DFT results

1. orthorhombic Ti<sub>3</sub>MoCo<sub>2</sub> (No. 42): EAM (force field) (remark: doubtful: it relaxed to a cell whose proportions differ from the given one's by over 8%) K<sub>0</sub> 150 GPa
2. trigonal YLuGaN<sub>3</sub> (No. 156): PET-OMAD-S (machine-learned potential) K<sub>0</sub> 179 GPa
3. rhombohedral La<sub>3</sub>Ir<sub>8</sub>Ag (No. 160): PET-MAD-S 1.6 (machine-learned potential) K<sub>0</sub> 169 GPa
4. monoclinic TaNb<sub>3</sub>VN<sub>5</sub> (No. 8): PET-OMat-S (machine-learned potential) K<sub>0</sub> 325 GPa
5. tetragonal CaMgBiF (No. 129): PET-MAD-S 1.6 (machine-learned potential) K<sub>0</sub> 47 GPa
6. BaCl2 (P-62m): DFT-r2SCAN K<sub>0</sub> 37 GPa; vs experiment: BaCl2 (Pnma): bulk modulus 47.2 GPa
7. HgZn2S3 (P63mc): MACE-MPA-0 (machine-learned potential) K<sub>0</sub> 60 GPa
8. cubic HfIn<sub>3</sub>N<sub>4</sub> (No. 221): PET-OMAD-S (machine-learned potential) K<sub>0</sub> 184 GPa
9. Heusler Co<sub>2</sub>FeIn: DFT-PBE K<sub>0</sub> 160 GPa
10. Sc5Al2N7 (R-3m): PET-OMat-S (machine-learned potential) K<sub>0</sub> 203 GPa
11. BaCa2PbSe (P4/mmm): RPBE K<sub>0</sub> 25 GPa
12. rhombohedral AgInPt<sub>3</sub>O<sub>8</sub> (No. 160): MACE-MPA-0+D3(BJ) (machine-learned potential) K<sub>0</sub> 120 GPa
13. rhombohedral CoPtGe<sub>2</sub>Si<sub>2</sub> (No. 166): SevenNet-l3i5 (machine-learned potential) K<sub>0</sub> 119 GPa
14. trigonal NbCrCN (No. 156): MACE-MPA-0 (machine-learned potential) K<sub>0</sub> 250 GPa
15. orthorhombic Se (No. 51): DFT-PBE K<sub>0</sub> 21 GPa; vs experiment: Se (P3121): bulk modulus 9.097 GPa
16. orthorhombic HfGeO<sub>4</sub> (No. 65): SevenNet-l3i5 (machine-learned potential) K<sub>0</sub> 210 GPa; vs experiment: HfGeO4 (I41/a): bulk modulus 242 GPa (high-pressure angle-dispersive powder X-ray diffraction)
17. tetragonal Si<sub>4</sub>C<sub>3</sub>Ge (No. 115): PET-OMat-S (machine-learned potential) K<sub>0</sub> 152 GPa
18. rhombohedral CrNbN<sub>2</sub> (No. 166): MACE-MPA-0 (machine-learned potential) K<sub>0</sub> 276 GPa
19. L12 ScPd<sub>3</sub> (No. 221), constrained to the LuPd<sub>3</sub> lattice: DFT-PBEsol K<sub>0</sub> 125 GPa
20. cubic Ba<sub>2</sub>RuTaO<sub>6</sub> (No. 225): SevenNet-0 (machine-learned potential) K<sub>0</sub> 149 GPa
21. cubic Ti<sub>4</sub>C<sub>3</sub>N (No. 221): DFT-r2SCAN K<sub>0</sub> 274 GPa
22. hexagonal NbMoN<sub>2</sub> (No. 187): PET-OMat-S (machine-learned potential) K<sub>0</sub> 317 GPa
23. ZnSc<sub>2</sub>O<sub>4</sub> spinel: DFT (LDA) K<sub>0</sub> 176 GPa
24. cubic TiNbRu<sub>2</sub> (No. 225): DFT-PBEsol K<sub>0</sub> 246 GPa